Calculated properties

* NaIn2AlF6 [Fm-3m]: r²SCAN magnetic moment 0.00 Bohr magnetons per atom
* anticotunnite Na2S: r2SCAN+rVV10 ρ_calc 2.07 g/cc, formation energy ΔE_cp relative to the most competing phases 29 meV/atom, cohesive energy E_c 3.02 eV/atom; vs experiment: Na2S (C1, Fm-3m): density 1.856 g/cm³; Na2S (Fm-3m): cohesive energy 2.94 eV per atom (heats of formation)
* CrB2 [P63/mmc]: GGA-PBE ρ_calc 5.01 g/cc, cohesive energy E_c 5.82 eV/atom, DOS at E_F 0.17 per eV per atom; vs experiment: CrB2 (P6/mmm): density 5.15 g/cm³
* Dy3Mg13 [Im-3m, No. 229]: GGA-PBE shear modulus 15 GPa, Young's modulus E 40 GPa
* AlNbO4 [Cmc21, No. 36]: r2SCAN+rVV10 ρ_calc 4.35 g/cc, formation energy ΔE_cp relative to the most competing phases 47 meV/atom, cohesive energy E_c 6.74 eV/atom
* Mn7SiO12 [P42/nmc, No. 137]: HSE06 volume per atom 10.4 Å³ per atom; vs experiment: Mn7SiO12 (I41/acd): volume 10.19 Å³/atom (diffraction)
* KNaThF6 [P-3]: r²SCAN calculated minimum vertical gap between the valence and conduction bands 7.51 eV
* Ba2Cd(BO3)2 [C2/m, No. 12]: r²SCAN magnetic moment 0.00 Bohr magnetons per atom
* Rb2CuRhCl6 [C2/c, No. 15]: HSEsol calculated minimum vertical gap between the valence and conduction bands 2.25 eV, ρ_calc 3.56 g/cc, formation energy ΔE_cp relative to the most competing phases 8 meV/atom
* CsAuTe2 [Cmcm, No. 63]: HSE06 magnetic moment 0.00 Bohr magnetons per atom
* α-dicalcium silicate hydrate (Ca2SiO3(OH)2): r²SCAN ΔH_f -2.65 eV/atom
* TiMn2Pt [F-43m, No. 216]: r²SCAN maximum local magnetic moment 3.92 Bohr magnetons, J_s 0.03 T, abs((N_↑ − N_↓)/(N_↑ + N_↓)) at E_F 16 %, lowest energy among non-FM spin configurations, referenced to FM -126 meV per magnetic atom
* CoNi3Al3Si [P1]: r²SCAN ρ_calc 6.16 g/cc, formation energy ΔE_cp relative to the most competing phases 42 meV/atom, cohesive energy E_c 4.85 eV/atom, DOS at E_F 0.21 per eV per atom
* NaScZrS4 [P21/m]: r²SCAN ρ_calc 2.99 g/cc, formation energy ΔE_cp relative to the most competing phases 0 meV/atom, cohesive energy E_c 5.15 eV/atom
* MgSn2As2 [R-3m, No. 166]: r²SCAN magnetic moment 0.00 Bohr magnetons per atom
* CuPd2F6 [P21/c, No. 14]: r²SCAN maximum local magnetic moment 1.32 Bohr magnetons, J_s 0.00 T
* SrCO3 [P212121, No. 19]: r²SCAN ρ_calc 3.48 g/cc, formation energy ΔE_cp relative to the most competing phases 50 meV/atom, cohesive energy E_c 6.00 eV/atom; vs experiment: SrCO3 (strontianite, Pnma): density 3.7 g/cm³ (298 K)
* Fe2O3 [C2/c, No. 15]: r2SCAN+U ρ_calc 4.83 g/cc, formation energy ΔE_cp relative to the most competing phases 59 meV/atom; vs experiment: Fe2O3 (α, R-3c): density 5.24 g/cm³ (mineral)
* VBe12 [I4/mmm]: r2SCAN+rVV10 ΔH_f -0.11 eV/atom
* YTl2 [I41/amd, No. 141]: r²SCAN magnetic moment 0.00 Bohr magnetons per atom
* PtAlSn [F-43m]: r²SCAN ρ_calc 9.65 g/cc, cohesive energy E_c 4.88 eV/atom, DOS at E_F 0.331 per eV per atom
* BeAl2C2 [I-42d]: r²SCAN magnetic moment 0.00 Bohr magnetons per atom
* CrMoO4 [I41md, No. 109]: r2SCAN+U volume per atom 10.6 Å³ per atom
* Fe3CoB2 [Fmm2, No. 42]: r²SCAN magnetic moment 1.40 Bohr magnetons per atom
* KTaS3 [Pnma, No. 62]: r2SCAN+rVV10 volume per atom 23.0 Å³ per atom
* AsOBr3 [Pnma, No. 62]: r2SCAN+D4 calculated minimum vertical gap between the valence and conduction bands 2.48 eV
* ScZr2H5 [P3m1, No. 156]: HSE06 calculated bandgap energy 0.00 eV
* Rb3CrF6 [Fm-3m, No. 225]: r2SCAN+U maximum local magnetic moment 2.41 Bohr magnetons, J_s 0.19 T, lowest energy among non-FM spin configurations, referenced to FM 0.0 meV per magnetic atom
* Na10Ba2O7 [Cm, No. 8]: GGA-PBEsol ΔH_f -1.47 eV/atom
* Na3FeF6 [R-3, No. 148]: r2SCAN+U ΔH_f -2.89 eV/atom
* KInPo2 [I4/mcm, No. 140]: GGA-PBE ΔH_f -0.55 eV/atom
* Ra2CdAs2 [Ibam, No. 72]: r2SCAN+rVV10 shear modulus 17 GPa, Young's modulus E 44 GPa